Simulation summary

r2SCAN gives a Ga atom (neighbours O at 1.83, 1.87 and 1.89 Å; nearest metal Ga at 2.63 Å; 1.85 Å from the defect) with the most spin in its sphere at an O vacancy holding one H (charge 0; as H on metal; the missing O was bonded to 3 Ga; nearest metals Ga at 1.7 Å, Ga at 1.9 Å, Ga at 2.1 Å, Ga at 3.4 Å and Ga at 3.5 Å) in amorphous Ga-Zn oxide (Ga:Zn = 5:1) (remark: not checked against measurements; a learned potential made the glass; it may ionize in a larger cell; this method's Ga and In couplings were 30 to 70% too small in two measured radicals; the isotropic part lacks core polarization; this form is never the stable one in HSE06) a ⁶⁹Ga isotropic HFC constant of 1661 MHz, a principal value of A(⁶⁹Ga) with the smallest magnitude of 1613 MHz, a principal ⁶⁹Ga HFCC (middle in magnitude) of 1615 MHz and a largest-magnitude principal component of the gallium-69 hyperfine interaction of 1755 MHz. DD-PBE0 on HSE06 geometries gives a substitutional Be impurity at the Si site in low quartz (silica) (charge -1, spin 1/2, about C1 symmetry, nucleus: Be with 4 O at 1.55 to 1.65 Å, part of the defect, 1.65 Å from the atom with the most spin) an isotropic part of the beryllium-9 hyperfine coupling tensor of 4.81 MHz, a ⁹Be dipolar HFC constant A$_{dip}$ (A∥ = A$_{iso}$ + 2A_dip) of 1.01 MHz, a ⁹Be nuclear quadrupolar coupling constant C$_{Q}$ of 0.92 MHz and a Voronoi spin population of the atom of -0.014 electrons. LAK on r2SCAN geometries predicts that a Zn atom (bonded to 4 O; 2.64 Å from the defect) at interstitial H (charge -1; as H on metal; nearest metals Zn at 1.6 Å, In at 2.1 Å, Zn at 2.6 Å, Zn at 3.2 Å and Zn at 3.2 Å) in non-crystalline In-Zn oxide of metal composition In:Zn = 1:5 (remark: such values missed their lab check; a learned potential made the glass; usually not the lowest form at this charge) has a QCC C_Q for Zn-67 of 18.7 MHz. unimolecular rate theory on CCSD(T)//PBE0-D3(BJ) gives gaseous Al(CH2CHCH2)(C2H5)2 (partial pressure 10 Pa in 100 Pa of N$_{2}$) (remark: the same calculation in ωB97M-V missed its lab check on main-group rates) a log10 of an upper bound on the total one-step unimolecular decomposition rate in s⁻¹ at 100 °C of -6.2, a log10 of an upper bound on the total one-step unimolecular decomposition rate in s⁻¹ at 200 °C of -2.1, a log10 of an upper bound on the total one-step unimolecular decomposition rate in s⁻¹ at 300 °C of 0.5, a log10 of an upper bound on the total one-step unimolecular decomposition rate in s⁻¹ at 400 °C of 2.4 and a T(k$_{tot}$,upper = 0.01 s⁻¹) for one-step unimolecular decomposition of 205 °C. r2SCAN+rVV10//rev-vdW-DF2 predicts that N$_{2}$H$_{4}$(ads) → 2 NH$_{2}$(ads) on Mo(110) with 7.1 preadsorbed F atoms per nm² (supercell area of 1.12 nm²) (remark: the same calculation in rev-vdW-DF2 missed its lab check on clean surfaces' barriers; the layer rearranges into a higher form than its reference, and a lower one may exist) has an activation energy from the adsorbed reactant of 0.59 eV, a reverse E$_{a}$ relative to isolated adsorbed products of 2.88 eV and a ΔΔE_TS (covered − clean, each vs. gas phase) of 0.01 eV. HISS predicts that interstitial Au in c-silicon (μ$_{tot}$(q = 0) = 1 μB, μ$_{tot}$(q = -1) = 0 μB, q = 0 in a metastable atomic configuration) (remark: one charge is never the lowest (negative U)) has a mass-weighted structural difference ΔQ = (Σ m$_{i}$ ΔR_i²)^½ between charge states 0 and -1 of 23.58 amu^½ Å and a max. atomic displacement, 0/-1 of 1.58 Å. PW6B95-D3(BJ)//ωB97X-D3(BJ) gives the product complex of the gas-phase reaction WCl5 + Si(NH2)4 → W(NH2)Cl4 + SiCl(NH2)3 (doublet; second reactant: a molecular model of an amino group; surface modeled: silicon nitride) (remark: not checked against measurements; strong spin-orbit coupling is left out) a ΔH_298 with respect to the isolated reactants of -142.8 kJ/mol. optB86b-vdW on r2SCAN geometries gives a substitutional Ru impurity at the C site in Ta$_{2}$C (tantalum hemicarbide) (#164) (remark: not checked against measurements) a dissolution energy of Ru with bulk Ru and diamond as reference states of 6.96 eV. HISS predicts that an O vacancy near the interface of SiO2 on Si0.75Ge0.25(001) strained to Si (0.9 Å into the Si0.75Ge0.25 from interface 1, total charge 0, reaction: Si-Si + H2O → Si-OH + H-Si) (remark: one path at one site in one model; not checked against measurements) has an energy barrier from the initial state to the transition state of 1.03 eV, an E$_{a}$,rev of 1.80 eV and a reaction energy, ΔE of -0.77 eV. r2SCAN+rVV10 gives the reaction SiH3* → SiH2* + H* (decomposition of an adsorbed fragment; the group's H moves to a surface C atom that is bonded to its site) at two bonded surface atoms (Si-SiH3 and bare C) on otherwise hydrogen-covered 4H-SiC(11-20) (1.07 nm² supercell) (remark: not checked against measurements) a ΔE$_{rxn}$ of -0.56 eV. PBEsol gives the [11-2]-oriented open step edge on the (111) face of Rh (rhodium metal) (#225) (unreconstructed monatomic step, vicinal (132) surface, terrace width 5.3 Å, Rh atom with coordination number 8 (cutoff 3.20 Å)) an outward relaxation perpendicular to the vicinal surface relative to the bulk-terminated position of -0.10 Å, an average bond length change relative to bulk of -1.4 % and an occupied d-band center relative to the Fermi level of -2.51 eV. scalar-relativistic r2SCAN gives a free pair of neutral zirconium and gold atoms (lowest-energy state found, classical scattering from the repulsive branch, Au incident on Zr at rest, as a function of laboratory energy) (remark: not checked against measurements) a S$_{n}$(E = 316 eV) of 703 eV Å², a S$_{n}$(E = 948 eV) of 1390 eV Å², a S$_{n}$(E = 3159 eV) of 2730 eV Å² and a S$_{n}$(E = 9477 eV) of 4540 eV Å². ωB97M-V/SMD//B3LYP-D4 gives OH⁻-mediated Ga–As bond scission in the GaAs model cluster GaCl$_{2}$(H$_{2}$O)-AsH$_{2}$ in water (with 3 extra water molecules treated explicitly, 1 mol L⁻¹ etchant, via hydrolysis) (remark: this method missed its lab check; the metal has fewer neighbors than in many solids, so may react far more easily than its film; the metal may hold too few waters; ωB97M-V's barriers on metals are below measured ones) a ΔG‡(25 °C, largest rise from reactants or any earlier minimum) of 107.5 kJ/mol and a log10(k$_{Eyring}$/s⁻¹) per bond at 25 °C with 1 mol/L etchant of -6.0. r2SCAN+rVV10//rev-vdW-DF2 gives the dissociation of adsorbed CHCHC into adsorbed CCHC and H on Ru(0001) (remark: not checked against measurements) a reaction energy for separately adsorbed reactants and products of 0.06 eV. BEEF-vdW on rescaled rev-vdW-DF2 geometries gives Sb-substituted θ-CuAl$_{2}$(001) (Al-terminated, one Al → Sb, site depth 2.3 Å) (remark: the same calculation in rev-vdW-DF2 missed its lab check on pure metals) a substitution energy E$_{sub}$ with SbH$_{3}$ gas minus 3/2 H$_{2}$ as the Sb reservoir and solid Al as the Al reservoir of -0.33 eV and a ΔE$_{seg}$ (this site minus the equivalent site at 4.7 Å depth) of 0.05 eV. PBEsol (partly with r2SCAN force constants) + T-matrix and Boltzmann transport gives a substitutional Ge impurity at the Ga site in zinc-blende gallium antimonide (charge state +1, free-carrier scattering neglected, defect concentration 1 × 10²⁰ cm⁻³) (remark: the same calculation in r2SCAN missed its lab check on dopants that give free carriers; the defect's scattering is probably a little low; the change in the bonds probably reaches beyond the atoms calculated; the host's gap nearly or wholly closes in this functional) a LTC at 300 K with a 20 nm boundary MFP of 3.93 W/mK, a LTC at 300 K with a 100 nm boundary MFP of 8.81 W/mK and a LTC at 300 K with a 1000 nm boundary MFP of 18.2 W/mK. r2SCAN+rVV10//rev-vdW-DF2 predicts that CH$_{3}$CH$_{2}$CHC on the silicon-terminated (021) surface of C49-phase TiSi$_{2}$ (lattice parameters a < c < b) (remark: the same calculation in rev-vdW-DF2 missed its lab check) has a formation energy referenced to gas-phase CH$_{4}$ and H$_{2}$ of 3.57 eV. harmonic transition-state theory on optB88-vdW//rev-vdW-DF2 gives the bond scission of adsorbed Al(C$_{2}$H$_{5}$)$_{2}$ that gives Al(C$_{2}$H$_{5}$)* and C$_{2}$H$_{5}$* on the Al-terminated (110) surface of Al$_{3}$Ta (remark: the same calculation in rev-vdW-DF2 missed its lab check on barriers; no saddle was found on the path) a log₁₀ of the forward rate constant k$_{f}$ (s⁻¹) at 200 °C of 10.7, a log₁₀ of the forward rate constant k$_{f}$ (s⁻¹) at 300 °C of 11.2, a log₁₀ of the forward rate constant k$_{f}$ (s⁻¹) at 400 °C of 11.6 and a base-10 logarithm of the per-site reverse rate constant in s⁻¹ at 300 °C and unit coverages of 13.1. r2SCAN molecular dynamics gives one impact of a neutral 6.8 eV Xe atom on bare Pt(111) surface (incident at 30° from the normal, on a line that passes 0.61 Å from Pt at the top and 0.42 Å from Pt 2.3 Å below the top, slab at 0 K, depths below the host's highest atom, negative above it) (remark: one trajectory, not a mean) a change in potential energy ΔU at t = 346.2 fs of 1.78 eV. HSE06 + transition-state theory with a kT/h prefactor gives Si dangling bond with two Si and one O back bonds near the Si(001)/HfO$_{2}$ interface (0.6 Å into the Si from interface 2, the lower (001) face of Si against HfO2, total charge 0, reaction: Si-H + H′2 → Si-H′ + HH′) (remark: one path at one site in one model; the reactants have a lower arrangement; this method missed its lab check) a lg(k$_{f}$/s⁻¹), ZPE-corrected, at 125 °C of -7.9 and a lg(k$_{f}$/s⁻¹), ZPE-corrected, at 400 °C of 0.8. ωB97M-V/SMD//B3LYP-D4 with 12 explicit outer waters plus a DLPNO-CCSD(T) correction found without them predicts that the complexation of aqueous TaO(OH)$_{3}$(H$_{2}$O)$_{2}$ by C$_{3}$H$_{4}$O$_{4}$ to form Ta(C$_{3}$H$_{2}$O$_{4}$)(OH)$_{3}$(H$_{2}$O) plus 2 H$_{2}$O (ligand, in any protonation state: malonate) (remark: not checked against measurements, and ωB97M-V/SMD's mean absolute error on binding constants is 1.8 log units) has a base-10 logarithm of the equilibrium constant at 25 °C of 1.4. Measurements on InHfCu2 (Fm-3m) find a = 6.351 Å (single crystal, single-crystal X-ray diffraction). RPBE predicts that InHfCu$_{2}$ (#225) has a lattice parameter a of 6.478 Å. r2SCAN predicts that an O vacancy (charge +1; the missing O was bonded to 1 In and 2 Zn; nearest metals Zn at 1.5 Å, In at 2.0 Å, Zn at 2.6 Å, Zn at 3.3 Å and Zn at 3.4 Å) in amorphous InGaZnO_x (In/Ga/Zn molar ratio 2/1/3) (remark: not checked against measurements; a learned potential made the glass; it may ionize in a larger cell; this form is never the stable one in HSE06) has a standard deviation of the full EPR spectrum due to In, Ga and H hyperfine splittings of 211.4 mT, an rms width of the whole ESR spectrum from In, Ga and H hyperfine coupling with the dominant nucleus omitted of 19.7 mT and a normalized participation ratio of the spin density (~160-atom cell) of 0.060. HSE06+D3(BJ)//r2SCAN+rVV10 gives the clean m-HfO$_{2}$(-111) surface with an adsorbed Rh_6 cluster (most stable configuration found, no reaction with the surface) (remark: the same calculation in r2SCAN+rVV10 missed its lab check; rests on an intact structure that is metastable against reacting with the surface) an energy gain per atom on clustering of isolated adatoms (positive if clustering is favourable) of 1.00 eV. B2GP-PLYP-D3(BJ)//ωB97X-D3(BJ) predicts that the gas-phase dissociative electron attachment e⁻ + Ir(thd) → Ir⁻ + thd (thd: 2,2,6,6-tetramethyl-3,5-heptanedionato) (remark: not checked against measurements) has a reaction threshold energy from thermochemistry at 0 K of 2.00 eV. ωB97M-V/SMD//B3LYP-D4 gives the aqueous cleavage of the Si-N bond of Si(OH)3-NHSiH3 (a cluster model of silicon nitride) by HF2⁻ (3 further explicit waters, etchant at 1 mol/L, associative path) (remark: this method missed its lab check) a G(reactant complex) − G(separated reactants) at 25 °C of 10.0 kJ/mol, an activation free energy ΔG‡ from the isolated reactants to TS1 at 25 °C (H transfer with formation of the Si-F bond) of 44.8 kJ/mol, a relative Gibbs energy of intermediate 1 (adduct, 25 °C, separated reactants = 0) of 29.0 kJ/mol, a ΔG(separated reactants → TS2) at 25 °C with 2 H transfers in TS2 of 56.5 kJ/mol, a second-intermediate free energy referenced to the free reactants (adduct, 25 °C) of -4.4 kJ/mol and a Gibbs free energy change from the isolated reactants to transition state 3 (silicon–nitrogen bond scission) at 25 °C of 2.9 kJ/mol. r2SCAN+rVV10 gives the 8-formula-unit anatase TiO$_{2}$ cell containing 2 substitutional In_Ti and 2 interstitial H_i (stress-free P1 structure, lowest-energy arrangement identified) (remark: not checked against measurements) an average bond length at the Ti sites of 1.938 Å, an effective CN of Ti atoms of 5.6, an average bond length at the In sites of 2.140 Å, an effective CN of In atoms of 5.8, an average bond length at the H sites of 0.996 Å and an effective CN of H atoms of 1. r2SCAN+rVV10 gives the reaction Hf-O + H2 → Hf-H + H-O of one molecule with one Hf-O bond in HfSiO$_{4}$ (amorphous) (at one 1.94 Å bond picked for a low transition state and for a low product, with the attacked Hf bonded to 7 O, and the leaving O to 2 Hf at an angle of 122° to the bond, with the molecule beside it, before it reacts) (remark: a learned potential made the glass; other bonds change too) a d(Hf–O) between the attacked and leaving atoms of 1.96 Å, a Hf–H distance (attacked atom to the molecule's attacking atom) of 2.32 Å, a H···H distance (attacking atom of the molecule to transferred atom) of 0.76 Å and a separation between the departing oxygen and the hydrogen being transferred of 2.21 Å. B2GP-PLYP-D3(BJ)//ωB97X-D3(BJ) gives the gas-phase dissociative ionization e⁻ + RhCp(OH2) → RhCp + H2O⁺ + 2 e⁻ (remark: not checked against measurements) a reaction threshold energy from thermochemistry at 0 K of 13.05 eV. HSE06 predicts that a substitutional Ba impurity at the Al site in 2H-aluminum nitride (charge state -1) (remark: from a small supercell, whose images affect the defect strongly) has a smallest eigenvalue of the on-site force-constant matrix of Ba of 16.1 eV/Å², a Ba self-force constant in the principal direction of intermediate stiffness of 16.1 eV/Å² and a largest eigenvalue of the on-site force-constant matrix of Ba of 18.0 eV/Å². transition-state theory on r2SCAN+rVV10 predicts that the reaction N-H* + MoCp2H2 → N-MoH(C5H5)2* + H2 (MoCp2H2 = bis(cyclopentadienyl)dihydridomolybdenum) on a-Si$_{3}$N$_{4}$ slab terminated by NH$_{2}$ (4.3 nm⁻²) and NH (4.3 nm⁻²) (A = 1.16 nm², P = 10 Pa) (remark: this method missed its lab check on sticking probabilities; its edge-sharing tetrahedra may be unusually reactive; one patch of a glass that a learned potential made; the slab has a lower form; with estimated vibrations) has a log10 of the site-normalised net rate (s⁻¹) at 150 °C, parallel reactions not considered of -22.6, a log10 of the site-normalised net rate (s⁻¹) at 250 °C, parallel reactions not considered of -18.6, a log10 of the site-normalised net rate (s⁻¹) at 350 °C, parallel reactions not considered of -15.8 and a log10 of the site-normalised net rate (s⁻¹) at 450 °C, parallel reactions not considered of -13.8. binary-encounter-Bethe (BEB) theory on Hartree-Fock orbitals with an ωB97M-V threshold predicts that gaseous NbCl5 (name: niobium pentachloride) (remark: not checked against measurements; Hartree-Fock's electronic state may differ from DFT's) has a k$_{iz}$ (Maxwellian, T$_{e}$ = 2 eV) of 2.3e-16 m³/s, a k$_{iz}$ (Maxwellian, T$_{e}$ = 3 eV) of 2.5e-15 m³/s, a k$_{iz}$ (Maxwellian, T$_{e}$ = 5 eV) of 2e-14 m³/s and a k$_{iz}$ (Maxwellian, T$_{e}$ = 10 eV) of 1.2e-13 m³/s.